1. Sc2AlN3 [C2/m]: DFT (LDA) computed band gap 0.4 eV
2. GaIn2BP4 [Pm], +3% shear strain between [010] and [001]: DFT (PBE) energy relative to the unstrained cell 1.852 meV/atom, shear stress 0.946 GPa
3. rock-salt PbTe [Fm-3m]: DFT (PBE) volume 35 Å³/atom; vs lab value: volume 29.18 Å³/atom (diffraction)
4. HgZn2S3 [P3m1]: WC (remark: doubtful: it includes the strain energy of another functional's geometry) formation energy -0.6 eV/atom
5. In2Ga2SSe3 [P3m1], -1% biaxial strain in the (0001) plane: r2SCAN+D3(BJ) computed smallest direct gap 0.973 eV
6. ordered Ge0.875Si0.125 [P3m1], +1% biaxial strain in the (0001) plane: Tersoff (force field) volume 23 Å³/atom
7. Bi4PO4Br [C2/m]: SevenNet-0 (machine-learned potential) volume 19 Å³/atom
8. Zn2HfSnO6 [P21/c], -1.5% biaxial strain in the (010) plane: DFT (PBEsol) volume 11 Å³/atom
9. YTiZr2 [P3m1], -0.5% biaxial strain in the (0001) plane: DFT (PBE) strain normal to the (0001) plane 0.390 %
10. Sn2GeSi5 [R3m], +2% biaxial strain in the (100) plane: GFN1-xTB (tight binding) energy relative to the unstrained cell 7.438 meV/atom, mean in-plane stress, positive in tension 2.412 GPa
11. Cs3Ag3Bi2 [P-6m2]: hybrid DFT (HSE06) computed band gap 0.0 eV
12. TiSi4C5 [R3m], +2.4% biaxial strain in the (11-20) plane, other dimensions held: DFT (PBE) mean distance to the nearest neighbour 1.937 Å, shortest distance from Ti to its first shell of neighbours 2.015 Å, longest distance from Ti to its first shell of neighbours 2.133 Å